formula	space group	system	measured	method	remark	result
Ti2MoZn	P4/mmm	(103) surface	-	r²SCAN	-	surface energy 2.17 J/m²
Al$_{2}$O$_{6}$Sr$_{3}$	I4/mmm, #139	gap: HSE06, wavelength: 589, thickness: 500	Al2O6Sr3 (Pa-3): refractive index = 1.728 (powder, at 589 nm, grain immersion)	r2SCAN with independent particles and HSE06's gap, at long wavelengths	-	long-wave refractive index by independent particles 1.80; long-wave birefringence by independent particles 0.024
ordered AgGaTe$_{1.5}$S$_{0.5}$	C2, #5	-	-	G0W0@r2SCAN	-	calculated band gap by G0W0 1.50 eV
Ca3P2	C2/m	-	-	r2SCAN+rVV10	-	net magnetic moment 0.00 μB per atom
AlS	R3m, #160	-	-	HSE06+D3	-	formation energy -0.97 eV per atom
MgSn2O3	Pnma	(103) surface	-	r²SCAN	-	surface energy 0.53 J/m²
ordered Ba$_{0.125}$Sr$_{0.875}$CrO$_{4}$	P1, #1	-	-	r²SCAN	-	formation energy -2.55 eV per atom
AgErSn	P6$_{3}$mc, #186	-	-	r2SCAN+rVV10	-	volume 22.8 Å³ per atom
rutile (O$_{2}$Ti)	-	-	shear modulus = 111.5 GPa (polycrystal, 298 K, density 4250 kg/m3, read from graph), Young's modulus = 290 GPa (rutile)	r2SCAN+U	-	shear modulus 121 GPa; Young's modulus 310 GPa
Cd$_{8}$Hg$_{3}$Se$_{12}$Zr	P1, #1	-	-	r2SCAN+rVV10	-	density 6.07 g/cm³; energy above competing phases 135 meV/atom; cohesive energy 2.72 eV/atom; states at Fermi level 0.24 per eV per atom
Ag$_{2}$KS$_{4}$Sb(001) surface	I$\bar{4}$2m, #121	-	-	r2SCAN+rVV10	-	surface energy 0.31 J/m²
ordered Zr$_{0.75}$Ti$_{0.25}$N	Pm$\bar{3}$m, #221	-	-	r²SCAN	the magnetic order is undecided	largest atomic moment 0.28 μB; magnetisation 0.00 T; size of the spin polarisation at Fermi level 0.00 %; lead of parallel spins over the best other order -3 meV per magnetic atom
La$_{3}$Sn$_{2}$Zn$_{2}$	Immm, #71	-	-	r2SCAN+rVV10	-	net magnetic moment 0.00 μB per atom
BiMg$_{2}$O$_{4}$	Pmna, #53	-	-	a fit to the RPA's screening (on r2SCAN's bands)	-	inverse range of the screening 1.30 Å⁻¹
La4ThTi2O12	C2/m	no spin	-	r²SCAN	-	calculated least direct gap 3.13 eV
Cu$_{3}$ScSe$_{3}$	R$\bar{3}$, #148	-	-	r²SCAN	-	formation energy -0.79 eV per atom